Computed values

crystal & space group & case & expt. & theory & calculated direct gap E$_g$,dir [eV] \\
\hline
tetragonal ordered Zr$_{0.75}$Hf$_{0.25}$O$_2$ & P$\bar{4}$m2, #115 & - & - & GW (G0W0@PBE) & 5.716 \\
rhombohedral ordered Mg$_{0.5}$Zn$_{0.5}$O & R3m, #160 & -1.2% equibiaxial strain in (0001) & Mg0.5Zn0.5O (alloy, P63mc): band gap = 4.5 eV (film) & DFT-r2SCAN & 2.239 \\
monoclinic InSe & - & - & InSe (rhombohedral, R3m): smallest direct gap = 1.35 eV & PBE0 & 2.324 \\
Cd2SiO4 & I4/mmm & on the lattice of Ca2SiO4 & - & GW (G0W0@PBE) & 3.038 \\
ellisite (Tl3AsS3) & R3m & at 4 GPa & - & HSE06@PBE & 1.027 \\
tetragonal La$_2$Na$_2$Si$_3$O$_{10}$ & I4/mmm, #139 & - & - & B3LYP & 5.741 \\
monoclinic H$_2$CdGeO$_4$ & Pm, #6 & - & - & HSE06@PBE & 3.210 \\
SnI$_2$ & - & 2D form, lattice fixed to that of PbI$_2$ & - & DFT-HSE06 & 3.048 \\
monoclinic Al$_3$Ga$_3$As$_5$Sb & Cm, #8 & -1% equibiaxial strain in (001) & - & HSE06@PBE & 1.310 \\
TiSi3O8 & P3m1 & - & - & DFT-r2SCAN & 4.708 \\
ferroelectric NbLiO$_3$ & - & -1.5% axial strain in the [11$\bar{2}$0] direction & unstrained NbLiO3 (R3c): smallest direct gap = 3.8 eV (single crystal, optical absorption) & DFT (LDA) & 3.385 \\
tetragonal NbTaO$_5$ & I4mm, #107 & - & - & rSCAN & 1.601 \\
monoclinic I$_2$O$_5$ & P2$_1$/c, #14 & -1.5% equibiaxial strain in (010) & - & HSE06@PBE & 4.078 \\
β-GaS & P63/mmc & +1.5% biaxial strain in the (0001) plane & unstrained GaS (hexagonal, P63/mmc): smallest direct gap = 3.05 eV & HSE06@PBE & 2.167 \\
zinc-blende GaAs & F$\bar{4}$3m, #216 & -3% equibiaxial strain in (001) & unstrained GaAs (F-43m): band gap = 1.43 eV (bulk) & DFT-PBE & 0.607 \\
Sb2S3 & - & sheet, +2.4% biaxial strain in its plane & - & DFT-PBE & 1.312 \\